First-principles data

orthorhombic barium phosphide Ba2P in Pnnm by HSE12s -> volume 46 Å³ per atom
orthorhombic intermetallic TiRhNiCu in Pmmm by DFT-LDA -> volume 12 Å³ per atom
SrAuBi in I41md by PET-OMat-S (machine-learned potential) -> volume 32 Å³ per atom [experiment: SrAuBi (P63/mmc): volume 28.80 Å³/atom (diffraction)]
Sc2TiZn in P4/mmm by MACE-MPA-0 (machine-learned potential) -> volume 20 Å³ per atom
tetragonal calcium aluminum carbide Ca2AlC4 in I4/mmm by r2SCAN meta-GGA -> volume 14 Å³ per atom
Si2CSn in Fmm2, -1.5% biaxial strain in the (010) plane by DFT (PBEsol) -> volume 18 Å³ per atom
orthorhombic intermetallic HfRhPt in Imm2 by PET-OMAD-S (machine-learned potential) -> volume 16 Å³ per atom
orthorhombic intermetallic Nb2MnVPt4 in Cmmm by HISS -> volume 15 Å³ per atom